First-principles data

K₂LiSb (Cmcm) was studied in AFQMC on cohesion (against r2SCAN+rVV10), where its AFQMC correction to E_coh equals -0.04 eV per atom.

MgV₆O₅F₁₉ (P1) was studied in r2SCAN+U, where its magnetization M equals 0.0 Bohr magnetons per atom.

Within DFT (r2SCAN), WCoB (Pnma) is found to have a magnetization M of 0.0 Bohr magnetons per atom.

Mg₂Cd₂Te₃Se (Cmm2) was studied in r2SCAN+rVV10, where its magnetization M equals 0.0 Bohr magnetons per atom.

defect chalcopyrite CdGa₂Te₄ (I4̄) was studied in HSE06+D3, where its V/N equals 31 Å^3/atom. In the lab, CdGa2Te4 (I-4) shows a volume of 31.32 Å³/atom (diffraction).

Within DFT (r2SCAN), the (213̄0) facet of Ti₂Al (P6₃/mmc) is found to have a work function φ of 4.2 eV.

Within DFT (r2SCAN), the (001) surface of Ba3(PSe4)(PO4) (P-1) is found to have an IP of 5.2 eV.

Within r2SCAN+rVV10, NaAgCdS₂ (P3m1) is found to have a B_0 of 41 GPa.

L12 Fe₃Ge was studied in DFT (r2SCAN), where its formation enthalpy equals -0.1 eV per atom.

Co₂ZnSi (P4/mmm) was studied in PBEsol+DMFT at 600 K with a fixed double counting, where its relative DMFT spectral weight of the magnetic ions at the poorer gap edge (taken as 0 for no gap or a gap set by a wide band) equals 0.00 %.

Within DFT (r2SCAN), the (101̄) facet of BaLaZnRuO₆ (P1) (remark: may be polar) is found to have a surface formation energy of 1.1 J/m2.

CdPtTeO6 (P-31c) was studied in r2SCAN+rVV10, where its B_0 equals 140 GPa.

La₃SbN₂ (Pmmn) was studied in r2SCAN+rVV10, where its shear modulus of elasticity equals 32 GPa and its Young's modulus equals 84 GPa.

Ca2FeN2 (C2/m) was studied in DFT (r2SCAN), where its crystal density equals 3.49 g/cm3, its signed distance to the hull of all other phases (positive above) equals -27 meV atom⁻¹ and its cohesive energy equals 4.58 eV per atom.

Fe₅Co₄ (I4/mmm) was studied in DFT (r2SCAN), where its V/N equals 11 Å^3/atom.

Na2ZrTeO6 (R-3) was studied in DFT (r2SCAN), where its crystal density equals 4.99 g/cm3, its signed distance to the hull of all other phases (positive above) equals -29 meV atom⁻¹ and its cohesive energy equals 4.96 eV per atom.

Within DFT (r2SCAN), the (01-12) surface of Fe2Si (P-3m1) is found to have a surface formation energy of 2.1 J/m2.

RaSrNBr (R3̄m) was studied in AFQMC on cohesion (with the RPA's size correction), where its cohesive energy from auxiliary-field quantum Monte Carlo equals 3.724 eV per atom and its proportion of the cohesion energy arising from correlation effects equals 47 %.

CaSc₂F₈ (I4̄2m) was studied in DFT (r2SCAN), where its calculated energy gap equals 7.2 eV.

CsPOS₂ (Pnna) was studied in r2SCAN+rVV10, where its V/N equals 26 Å^3/atom.

Within DFT (r2SCAN), Fe5Ga3 (Cmmm) is found to have a magnetization M of 1.6 Bohr magnetons per atom.

L10 MnGa (P4/mmm) was studied in the RPA on formation and cohesion (on r2SCAN's orbitals) (remark: from α-Mn), where its RPA formation energy equals -0.23 eV per atom.

ordered Ba₀.₈Sr₀.₂O (I4/m) was studied in AFQMC on cohesion (with the RPA's size correction), where its cohesive energy from auxiliary-field quantum Monte Carlo equals 5.12 eV per atom and its proportion of the cohesion energy arising from correlation effects equals 40 %.

Li₂Mn₃F₈ (P1̄) was studied in r2SCAN+U, where its magnetization M equals 0.4 Bohr magnetons per atom.